As measured, RbI (Fm-3m) has a volume of 49.21 Å³/atom (diffraction). rocksalt rubidium iodide was studied in PBE, where its volume equals 52.5 Å³ per atom.
When Li (Im-3m) is measured, the bulk modulus is 11.6 GPa (300 K). Li [Im-3m] was studied in PBEsol, where its bulk modulus equals 14 GPa.
In the lab, unstrained TiC (Fm-3m) shows a volume of 10.13 Å³/atom (diffraction). Within PBE, rocksalt titanium carbide [Fm-3m] ((001) plane strained biaxially by -1.2%) is found to have a volume of 10.0 Å³ per atom.
Within PET-OMAD-S (machine-learned potential), luzonite-type InGa3P4 is found to have a bulk modulus of 75 GPa.
Within PBEsol, TiRuAl2 [F-43m] is found to have an energy of formation of -0.56 eV per atom.
Co3NiAl4 [Im-3m] was studied in revTPSS, where its density of states within about 0.4 eV of the Fermi level equals 0.463 states/eV per atom, its spin polarisation near the Fermi level equals 26.79 % and its largest spin moment on one atom equals 0.366 μB.
When unstrained RuO2 (P42/mnm) is measured, the volume is 10.46 Å³/atom (diffraction). rutile-type ruthenium dioxide (+0.5% uniaxial deformation along [110]) was studied in PBE, where its volume equals 10.7 Å³ per atom.
Within PBEsol, SnGeSi4 [I-4m2] (+4.5% biaxial strain in the (001) plane, other dimensions held) is found to have a mean distance to the nearest neighbour of 2.490 Å, a shortest distance from Sn to its first shell of neighbours of 2.616 Å and a longest distance from Sn to its first shell of neighbours of 2.616 Å.
AuAgLi2 [Fm-3m] (lattice parameters set to AuAgZn2 values) was studied in vdW-DF-cx, where its density of states within about 0.2 eV of the Fermi level equals 0.260 states/eV per atom, its mean Fermi velocity equals 9.985 10⁵ m/s, its shear modulus (Hill average) equals 23.56 GPa, its Young's modulus (Hill average) equals 62.18 GPa, its elastic constant C11 equals 68.62 GPa and its elastic constant C12 equals 52.01 GPa.
KLiTe [P4/nmm] (pressure: 4 GPa) was studied in mBJ+SOC, where its theoretical band gap equals 3.76 eV.
Within PBEsol, SrGaSnH [P3m1] (+1.6% biaxial strain in the (0001) plane) is found to have an elastic Debye temperature of 289.0 K.
NbTaMo2 [Cmmm] was studied in PET-OMat-S (machine-learned potential), where its volume equals 16.9 Å³ per atom.
AlB2-type zirconium diboride (under uniaxial strain of +1.6% in the [11-20] direction, other dimensions fixed) was studied in PBEsol, where its mean distance to the nearest neighbour equals 2.055 Å, its shortest distance from B to its first shell of neighbours equals 1.819 Å and its longest distance from B to its first shell of neighbours equals 1.844 Å.
In2AlSb3 [Imm2] was studied in PBEsol, where its shear modulus (Hill average) equals 23.35 GPa, its Young's modulus (Hill average) equals 59.98 GPa, its Poisson's ratio (Hill average) equals 0.284, its Vickers hardness (empirical estimate) equals 3.526 GPa and its longitudinal speed of sound in a polycrystal equals 3.838 km/s.
AlBAs2 [P-4m2] (pressure: 4 GPa) was studied in GW (G₀W₀@PBE), where its theoretical band gap equals 1.13 eV.
cubic perovskite CsHgF3 (pressure: 2.5 GPa) was studied in WC, where its mean electron mass equals 0.35 electron masses.
Within PBEsol, cubic boron arsenide ((001) plane strained biaxially by -3%) is found to have a hole mass (harmonic mean over directions) of 0.223 m_e, an energy relative to the unstrained cell of 25.60 meV/atom and a mean in-plane stress, positive in tension of -10.46 GPa.
Within PBEsol, NaNCO [R3m] ((0001) plane strained biaxially by -1%) is found to have a hole mass (harmonic mean over directions) of 2.406 m_e, an elastic constant C11 of 37.18 GPa, an elastic constant C12 of 14.52 GPa, an elastic constant C13 of 21.82 GPa and an elastic constant C33 of 96.57 GPa.
Within PBEsol, Na2HgSe2 [I4/mmm] is found to have an energy of formation of -0.69 eV per atom.
As measured, Mo (Im-3m) has a product of resistivity and mean free path of 7.7 10⁻¹⁶ Ω m² (film, 295 K, by Fuchs' model, Fuchs-Sondheimer fit of resistivity against thickness). As measured, unstrained Mo (Im-3m) has a plasma energy of 5.78 eV (from infrared Drude fit, optical). Within PBEsol, Mo [Im-3m] (+1.5% shear strain between [001] and [110]) is found to have a density of states within about 0.2 eV of the Fermi level of 0.620 states/eV per atom, a mean Fermi velocity of 7.981 10⁵ m/s, a Drude plasma energy (mean over directions) of 8.822 eV, a resistivity times mean free path, ρλ (mean over directions) of 5.882 10⁻¹⁶ Ω m² and a shear stress of 1.772 GPa.
B2 ZrRu [Pm-3m] was studied in PBE, where its density of states within about 0.2 eV of the Fermi level equals 0.317 states/eV per atom, its mean Fermi velocity equals 6.596 10⁵ m/s, its shear modulus (Hill average) equals 79.59 GPa, its Young's modulus (Hill average) equals 208.9 GPa, its elastic constant C11 equals 334.6 GPa and its elastic constant C12 equals 111.6 GPa.
L10 titanium aluminide (+1% uniaxial deformation along [110]) was studied in MEAM (force field), where its energy relative to the unstrained cell equals 0.525 meV/atom and its uniaxial stress, positive in tension equals 1.020 GPa.
As measured, CaSi2 (3-layer polytype, R-3m) has a band gap of 0 eV (metallic, no gap). Within r2SCAN, calcium disilicide (CaSi2) [Fm-3m] is found to have a theoretical band gap of 0.00 eV.
Experimentally, CeO2 (fluorite, Fm-3m) at ambient pressure has a smallest direct gap of 3.37 eV (powder, diffuse reflectance). Within rev-vdW-DF2, fluorite ceria (pressure: 6 GPa) is found to have a theoretical smallest direct gap of 2.228 eV.